DFT results

rhombohedral Al₄C₃, +2.4% [0001] uniaxial strain by DFT-PBEsol -> a 3.328 Å, cell parameter along the c axis 25.58 Å, ρ_calc 2.922 g cm⁻³, ⟨d_NN⟩ 1.984 Å, shortest bond length from Al to its first coordination sphere 1.951 Å, maximum distance from Al to its first-shell neighbors 2.233 Å [measured: unstrained Al4C3 (D7_1, R-3m): a = 3.329, c = 24.933 Å; unstrained Al4C3 (hexagonal, R-3m): density = 2.95 g/cm³ (298 K)]
GaP, at 2 GPa by HSE06@PBE -> calculated energy gap 2.19 eV [measured: GaP (zinc-blende, F-43m) at ambient pressure: band gap = 2.3 eV (indirect)]
CaMg₂N₂ (P3̄m1, #164) by DFT-HSE06 -> calculated lowest direct bandgap 3.280 eV [measured: band gap = 3.2 eV (trigonal P-3m1, powder, 300 K, diffuse reflectance)]
CPZr₂ (P3̄m1, #164) by PET-OMat-S (machine-learned potential) -> V/N 15.7 Å³ per atom
NSiTi (I4̄m2, #119) by r2SCAN+SOC -> density of electronic states g(E) within roughly 0.2 eV on either side of the Fermi level 0.704 states/eV per atom
Ta2VTiC2 (P3m1) by DFT-PBEsol (remark: doubtful) -> c-axis Drude plasma frequency 2.636 eV
LiF (Fm-3m), at 5 GPa by PBE0 -> calculated lowest direct bandgap 12.92 eV [measured: LiF (Fm-3m) at ambient pressure: band gap = 14.2 eV]
MgPb₂S₃ (P3̄m1, #164) by PET-OMAD-S (machine-learned potential) -> G_Hill 38.12 GPa, Young's modulus E in the Hill approximation 94.39 GPa, second-order elastic constant C11 99.33 GPa, second-order elastic constant C12 37.46 GPa, second-order elastic constant C13 38.27 GPa, second-order elastic constant C33 115.3 GPa
TiSiC2 (P3m1), -1% uniaxial strain along [0001] by DFT-HSE06 -> calculated energy gap 1.74 eV
delafossite AgInO₂ (R3̄m, #166), +1.2% (0001) biaxial strain by PET-MAD-S 1.6 (machine-learned potential) -> directionally averaged lattice thermal conductivity κ_L at 300 K 13.28 W m⁻¹ K⁻¹, basal-plane (⊥ c) lattice thermal conductivity at T = 300 K 12.16 W m⁻¹ K⁻¹, lattice thermal conductivity κ_L along c at 300 K 15.53 W m⁻¹ K⁻¹, directionally averaged lattice thermal conductivity at 300 K without isotope scattering 13.33 W m⁻¹ K⁻¹
scheelite-type PbWO4 (I41/a) by DFT-PBEsol -> incompressibility 75 GPa [measured: bulk modulus = 67 GPa]
fluorite-type H₂La (Fm3̄m, #225), +2% (001) biaxial strain by SevenNet-0 (machine-learned potential) -> V/N 15.2 Å³ per atom [measured: unstrained H2La (Fm-3m): volume = 15.00 Å³/atom (diffraction)]